Calculated properties

GFN1-xTB (tight binding) gives In5GaP6 (No. 156) a bulk modulus of 69 GPa.

DFT (PBE) gives a neutral missing Ni atom (VNi) in K2NiF4 (No. 139) (28-atom host supercell) a net spin moment of the cell of 0.000 μB and a largest spin moment on one atom of 1.347 μB.

r2SCAN meta-GGA gives the (101) facet of Th3Si2 (No. 127) (3.6 Å slab) a surface energy of 1.61 J/m².

r2SCAN meta-GGA predicts that Pb2HfTiO6 (P4mm) has a computed band gap of 2.85 eV.

DFT (PBEsol) predicts that a neutral missing Te atom (VTe) (site 6 of 6) in MgCd3Zn2Te6 (No. 156) (36-atom host supercell) has a mean outward shift of the defect site's first shell of neighbours of -0.497 Å and a largest shift of a host atom of 1.050 Å.

DFT (PBE) predicts that the (110) surface of vacancy-ordered double perovskite Cs2PtBr6 (Fm-3m) (11.7 Å film) has a computed smallest direct gap of 1.409 eV. Experiment gives bulk Cs2PtBr6 (Fm-3m) an optical gap of 1.88 eV (powder).

HSE06@PBE predicts that HfZrSi2O8 (No. 82) has a computed widest gap near the Fermi level of 6.388 eV and a computed gap between filled and empty levels of 6.388 eV.

MACE-MPA-0 (machine-learned potential) gives the (11-20) facet of ordered Sc0.5In0.5N (No. 166) (6.5 Å slab) a surface energy of 1.59 J/m².

optB88-vdW gives the (010) facet of Ta2O5 (No. 65) (19.7 Å slab) (remark: doubtful: it includes the strain energy of another functional's geometry) a surface energy of 0.90 J/m².

HSE03 gives a neutral missing K atom (VK) in K2GeF6 (No. 147) (27-atom host supercell) a computed widest gap near the Fermi level of 8.095 eV, a computed gap between filled and empty levels of 0.000 eV, a net spin moment of the cell of 1 μB and a largest spin moment on one atom of 0.101 μB.

PET-OMAD-S (machine-learned potential) predicts that a neutral missing Hf atom (VHf) in HfZrTiN3 (No. 156) (24-atom cell, μi = μi(pure element)) has a formation energy of 3.32 eV.

PBE+D3(BJ) gives an atomically thin sheet of Pt3Se4Te2 (No. 156) (1L) a cleavage energy of 0.84 J/m².